Computed values

[PBEsol] FrRbNaSb in P-3m1: volume = 43 Å³ per atom
[PBEsol] Mg6Pd2AlGa in Pmm2, +1% uniaxial strain along [010]: volume = 19 Å³ per atom
[PBEsol] TiW2Mo4Al in R-3m, R-3m order with 50% unlike pairs: volume = 15 Å³ per atom
[PBEsol] CaRuN3 in Cmcm: volume = 13 Å³ per atom
[BEEF-vdW] PbSn5Se6 in C2/m: volume = 29 Å³ per atom
[HSEsol] Sr4CaZn in P4/mmm: volume = 44 Å³ per atom
[r2SCAN+D4] C18H10Cl2O2S2 in P-1, P = 4 GPa: volume = 9 Å³ per atom; vs experimental value: C18H10Cl2O2S2 (P-1) at ambient pressure: volume 11.20 Å³/atom (130 K, diffraction)
[CHGNet 0.3.0 (machine-learned potential)] ordered Ba2.5Sr0.5Ti2O7 in Amm2, uniaxially strained by +1% along [001]: volume = 15 Å³ per atom